ordered TiIBr₀.₅Cl₀.₅ [Pmn2₁, #31]; HSE06; largest unsigned sphere-projected magnetic moment among titanium sites 1.57 μB
cubic perovskite rubidium nickel trifluoride; HSE06; largest unsigned sphere-projected magnetic moment among nickel sites 1.76 μB
BaAg₆F₁₂ [R3̄m, #166]; HSE06; largest unsigned sphere-projected magnetic moment among silver sites 0.47 μB; largest unsigned sphere-projected magnetic moment among fluorine sites 0.13 μB
C₁₆H₁₇CuNO₄S [P1̄, #2]; HSE06; largest unsigned sphere-projected magnetic moment among copper sites 0.75 μB
TiGeVO₆ [P4₂nm, #102]; HSE06; largest unsigned sphere-projected magnetic moment among vanadium sites 0.81 μB
HfVO₄ [P2/c, #13]; HSE06; largest unsigned sphere-projected magnetic moment among vanadium sites 0.78 μB
manganese(II) aluminate spinel [Fd3̄m, #227]; HSE06; largest unsigned sphere-projected magnetic moment among manganese sites 4.02 μB [experimental value: ordered moment 3.58 μB (spinel, for Mn, 4.2 K, tetrahedral site, inversion 0.042, not corrected for inversion, neutron diffraction)]
NaCa₄F₁₀ [C2/m, #12]; HSE06; largest unsigned sphere-projected magnetic moment among fluorine sites 0.47 μB
InTi₄Te₈ [R3̄m, #166]; HSE06; largest unsigned sphere-projected magnetic moment among titanium sites 0.49 μB
Cs₂MnBr₂Cl₄ [I4/mmm, #139]; HSE06; largest unsigned sphere-projected magnetic moment among manganese sites 3.29 μB
AgPb₃Br₆Cl₂ [C2/m, #12]; HSE06; largest unsigned sphere-projected magnetic moment among silver sites 0.30 μB; largest unsigned sphere-projected magnetic moment among bromine sites 0.15 μB
alpha-Fe₂O(PO₄); HSE06; largest unsigned sphere-projected magnetic moment among iron sites 3.93 μB [experimental value: ordered moment 4.22 μB (for Fe, the larger of two iron sites, at 12.1 K)]